Simulation summary

We ran r²SCAN on WMo2 (P-1, no. 2) and found that its first-shell Mo bond distance (max.) is 2.742 angstrom. When La2Rh3Zn (R-3m, no. 166) is calculated with HSE06, the formation energy is -0.8 eV per atom. We ran DD-RSH-CAM on C4H4N8 (P21/c, no. 14) and found that its calculated bandgap is 4.8 eV. When Cu4Ag2Al9 (C2/m) is calculated with EAM (force field), the lowest Γ-point phonon frequency excluding acoustic modes (imaginary reported as negative) is 77.58 1/cm. We ran PET-MAD-S 1.6 (machine-learned potential) on LaAu3Al2 (P6/mmm, no. 191) and found that its atomic volume is 20 Å^3/atom. When Ti3Mo5 (P4/mmm, no. 123) (-1.2% equibiaxial strain in (110)) is calculated with r²SCAN, the out-of-plane strain ε⊥ for the (110) orientation is 1.473 %. We ran rev-vdW-DF2 on nitrogen (P-1, no. 2) and found that its c lattice constant is 5.242 angstrom, its density is 1.109 g/cm³, its average nearest-neighbor distance is 1.108 angstrom, its min. N–1NN distance is 1.108 angstrom and its first-shell N bond distance (max.) is 1.108 angstrom. Measurements on N2 (solid) find a density of 1.026 g/cm³ (solid nitrogen, cryogenic). When Ba2CN2Cl2 (C2/m) (on the lattice of Eu2CN2Cl2) is calculated with optB86b-vdW+U+SOC, the calculated direct band gap is 4.043 eV. We ran mBEEF on Cu5Hg (Cmmm, no. 65) and found that its DOS within ~0.2 eV of EF is 0.279 states/eV per atom. When ordered Sc2S0.5Se2.5 (C2/m, no. 12) is calculated with AM05, the DOS within ~0.2 eV of EF is 0.137 states/eV per atom. We ran r²SCAN on Rb2WClI2Br3 (Fmm2, no. 42) and found that its a-axis lattice constant is 10.97 angstrom, its b-axis lattice constant is 10.99 angstrom, its c lattice constant is 10.45 angstrom, its density is 4.657 g/cm³, its average nearest-neighbor distance is 2.821 angstrom and its min. Rb–1NN distance is 3.788 angstrom. When cubic antiperovskite Ba3SnO is calculated with PET-MAD-S 1.6 (machine-learned potential), the atomic volume is 32 Å^3/atom. As measured, Ba3SnO (Pm-3m) has a volume of 32.34 Å³/atom (diffraction).